When a nanosheet of SnPtSeS3 is calculated with GGA-PBE, the EA is 4.73 eV. When the (100) facet of orthorhombic TiRuO4 in Cmmm (6.4 Å film) is calculated with GGA-PBEsol, the average nearest-neighbor distance is 1.873 Å, the extent of the slab's atomic coordinates along the surface normal is 5.890 Å and the smallest interatomic separation is 1.828 Å. When the (100) facet of monoclinic Zr4TiC5 in C2/m (9.5 Å film) is calculated with r²SCAN, the density of states within about 0.2 eV of the Fermi energy is 0.458 states/eV per atom. We ran HSE on a nanosheet of Nb2O5 and found that its ionisation energy is 10.49 eV. We ran SCAN on neutral antisite zirconium on the hafnium sublattice (Zr_Hf) in orthorhombic Hf2ZrSnO8 in Fmm2 (24-atom cell, from the pure elements) (remark: doubtful: it includes the strain energy of another functional's geometry) and found that its E_form is 0.15 eV. We ran GGA-PBE on the (111) surface of Zr3Al in Pm-3m (5.1 Å film) and found that its average nearest-neighbor distance is 2.929 Å, its extent of the slab's atomic coordinates along the surface normal is 2.431 Å and its smallest interatomic separation is 2.929 Å. We ran GGA-PBEsol on rhombohedral Cd2HfSnO6 in R3 and found that its calculated bandgap is 1.93 eV. When the (010) facet of monoclinic SnGeTe2 in Cm (6.4 Å film) is calculated with revPBE, the γ_surf is 0.27 J m-2. We ran optB88-vdW on the (11-20) surface of SiC in P3m1 (4.6 Å film) and found that its work function Φ is 5.11 eV. In experiments on SiC (phase not stated), the work function is 3.5 eV (apparent (Richardson) work function, thermionic emission). When NaMoSO in R3m is calculated with GGA-PBEsol, the density of states within about 0.2 eV of the Fermi energy is 0.396 states/eV per atom and the Fermi-surface average of vF is 4.576 10⁵ m/s. When wolframite-type MnMoO4 in P2/c is calculated with MACE-MPA-0 (machine-learned potential) (remark: not the ground state), the volume per atom is 12.1 Å³ per atom. As measured, MnMoO4 (C2/m) has a volume of 14.23 Å³/atom (diffraction). When a phosphorus dopant on a germanium site (P_Ge) in antifluorite Mg2Ge in Fm-3m (1 in 8) is calculated with PW91, the calculated gap between the highest occupied and lowest unoccupied levels is 0.000 eV. When the (11-20) facet of rhombohedral Sn2GeSi in R3m (6.4 Å film, hydrogen-capped) is calculated with GGA-PBEsol, the E_surf with the bulk solid and H2 molecules as reference states is 0.190 J m-2. We ran r²SCAN on the (111) facet of cubic K2PtBr6 in Fm-3m (11.5 Å film) and found that its calculated bandgap is 1.56 eV. We ran rigid-ion Morse (force field) on rhombohedral MgZnSnGeO6 in R3 and found that its Debye temperature from elastic constants is 534.3 K. When tetragonal VSnO4 in I4_1md is calculated with PW91, the total magnetic moment per atom is 0.17 Bohr magnetons per atom. When the (100) surface of rutile SnO2 in P42/mnm (4.8 Å film) is calculated with HSE06@PBE, the calculated Eg (direct) is 3.401 eV. Experiment gives bulk SnO2 (P42/mnm) a band gap of 3.6 eV (300 K, optical). When an aluminum dopant on a gallium site (Al_Ga) in rhombohedral PtHg2GaPb2 in R-3m (1 in 4) is calculated with r²SCAN (remark: doubtful: it includes the strain energy of another functional's geometry), the ΔE_sub is 0.09 eV. We ran DFT-LDA on the (11-20) facet of rhombohedral PbCdSeTe in R3m (8.5 Å film) and found that its average nearest-neighbor distance is 2.729 Å, its extent of the slab's atomic coordinates along the surface normal is 7.278 Å and its smallest interatomic separation is 2.657 Å. When W2SeTe3 in Pm is calculated with rev-vdW-DF2, the density of states within about 0.4 eV of the Fermi energy is 0.289 states/eV per atom. We ran r2SCAN+rVV10 on a nanosheet of rhombohedral GeBiSbSe4 in R3m (1 layer) (remark: doubtful: it includes the strain energy of another functional's geometry) and found that its formation energy is -0.24 eV atom⁻¹. When the (100) facet of tetragonal TiVO4 in P-42_1m (6.8 Å film) is calculated with r²SCAN, the highest spin moment of any atom is 1.243 Bohr magnetons. When S phase (MgCuAl2) is calculated with rev-vdW-DF2, the density of states within about 0.2 eV of the Fermi energy is 0.269 states/eV per atom. We ran GGA-PBE on the (0001) facet of α-quartz SiO2 in P3_121 (7.4 Å film) and found that its average nearest-neighbor distance is 1.601 Å, its extent of the slab's atomic coordinates along the surface normal is 6.689 Å and its smallest interatomic separation is 1.532 Å. When a germanium dopant on a silicon site (Ge_Si) in orthorhombic Si2N2O in Cmc2_1 (1 in 12) is calculated with r²SCAN (remark: doubtful), the ΔE_sub is 3.04 eV. We ran HSEsol on the (101) surface of Bi2O2Se in I4/mmm (3.7 Å film) and found that its calculated bandgap is 2.36 eV. We ran GGA-PBEsol on an indium dopant on a silicon site (In_Si) in monoclinic La2SiO5 in P2_1/c (1 in 4) and found that its cell length a is 9.481 Å, its b-axis lattice constant is 7.487 Å, its lattice constant c is 6.993 Å, its average bond length at the dopant site (4 nearest neighbors) is 2.036 Å and its change in average atomic volume is 2.735 %. When a sulfur dopant on a nitrogen site (S_N) in hexagonal WMoN2 in P6_3/mmc (1 in 16) is calculated with vdW-DF2, the density of states within about 0.4 eV of the Fermi energy is 0.408 states/eV per atom. When the (100) facet of tetragonal HfTiO4 in I-4m2 (3.9 Å film) is calculated with GGA-PBE, the average nearest-neighbor distance is 1.904 Å, the extent of the slab's atomic coordinates along the surface normal is 3.261 Å and the smallest interatomic separation is 1.790 Å. We ran HSE06@PBE on the (10-10) surface of wurtzite GaP in P63mc (16.6 Å film) and found that its calculated bandgap is 2.07 eV. In experiments on GaP (P63mc), the band gap is 2.19 eV (nanostructure, film, 10 K, photoluminescence excitation). When the (11-20) facet of trigonal MgCd2ZnS4 in P3m1 (4.0 Å film) is calculated with GGA-PBEsol, the γ_surf is 0.38 J m-2. When cubic antiperovskite Ca3GeO in Pm-3m is calculated with GGA-PBE (remark: doubtful), the isotropic aggregate VP is 6.049 km s⁻¹, the polycrystalline transverse sound velocity is 3.801 km s⁻¹ and the Debye temperature from elastic constants is 449.9 K.